Calculated properties

Cu2Au3Sb (copper gold antimonide) in Cmmm by HSE06 -> average volume per atom 17.0 Å³/atom
RuNi5Si6 (ruthenium nickel silicide) in Pmm2 by r2SCAN -> formation energy -0.44 eV per atom
baddeleyite O2Ti, uniaxial strain ε = +3% along [010] by r2SCAN -> me* 1.59 mₑ [observed: unstrained O2Ti (anatase, I41/amd): electron mass 1 m_e (smallest effective mass, slightly oxygen-deficient)]
Hg2Zn3S4Se in I-4m2 by PET-MAD-S 1.6 (machine-learned potential) -> average volume per atom 22.6 Å³/atom
C4H5BrN2O in P-1, at 2 GPa by r2SCAN+D3(BJ) (remark: without LO-TO splitting) -> highest optical phonon frequency at Γ 3632 cm-1
TiCoGe (titanium cobalt germanide) in Pnma by PBEsol -> average volume per atom 13.4 Å³/atom
intermetallic PtNiCuAl in Pmmm by optPBE-vdW -> formation energy -0.56 eV per atom
pre-perovskite O3PbTi, external pressure of 20 GPa by PET-OMAD-S (machine-learned potential) -> average volume per atom 11.9 Å³/atom [observed: O3PbTi (I4/m) at ambient pressure: volume 14.65 Å³/atom (293 K, diffraction)]
intermetallic Ta4Ir3 in P6/mmm, at the lattice parameters of Ta4Co3 by v2-sregTM -> average DOS within approximately ±0.2 eV of the Fermi level 0.725 states/eV per atom
C18H10Cl2O2S2 in P-1, -2.4% uniaxial strain along [100] by PET-MAD-S 1.6+D3(BJ) (machine-learned potential) -> lowest zone-center optical phonon frequency (negative if imaginary) 51.18 cm-1
intermetallic MnRh2Al4 in R-3m, at the lattice parameters of MnCo2Al4 by revTPSS -> net magnetic moment μ 0.42 μB/atom
Sr3PbSn2O9 (strontium lead tin oxide) in P-3m1, at the lattice parameters of Ba3PbSn2O9 by optPBE-vdW -> theoretical bandgap 0.00 eV